Q: What does PBEsol+D3(BJ) give for AuLi₂Ge (space group F-43m)?
A: The mean atomic volume is 13.9 Å³ per atom.
In experiments on it, the volume is 14.68 Å³/atom (diffraction).

Task: estimate the PET-OMat-S (machine-learned potential) result for V₃Sc₃N₈ (space group P-6).
Answer: elastic constant C44 25.01 GPa

Task: estimate the GW (G₀W₀@PBE) result for MgSiAs₂O₈ (space group Amm2) (+2% uniaxial strain parallel to [010]).
Answer: calculated E_g^dir 4.705 eV

Task: estimate the DFT (PBEsol) result for Bi₃GaIn₂ (space group Imm2).
Answer: lowest zone-centre optic mode frequency (negative when imaginary) 25.17 1/cm

Q: What does DFT (PBE) give for Mo₂Ti₂CN (space group I-4m2) (biaxially strained by -1.2% in the (100) plane)?
A: The unit-cell edge length c is 8.425 angstrom, the volumetric mass density is 6.914 g/cm3, the average nearest-neighbour interatomic distance is 2.022 angstrom, the shortest center-to-vertex distance in the N coordination polyhedron is 2.042 angstrom, the first-shell N bond distance (max.) is 2.138 angstrom and the out-of-plane strain ε_⊥ for the (100) orientation is 0.800 %.

Task: estimate the DFT-LDA result for ordered Cd₀.₂₅Hg₀.₇₅Se (space group P-43m) ((001) biaxial strain, ε_∥ = -1.5%, ε_⊥ = 0) (remark: without LO-TO splitting).
Answer: maximum zone-center phonon frequency (no LO-TO splitting) 199 1/cm

Task: estimate the DFT (PBE) result for Pb₂CGe (space group R3m).
Answer: formation enthalpy 0.44 eV atom⁻¹

Q: What does DFT (PBEsol) give for Fe₂Mn (space group C2/m) (+1.2% uniaxial strain parallel to [001])?
A: The net spin moment is 0.00 μ_B/atom.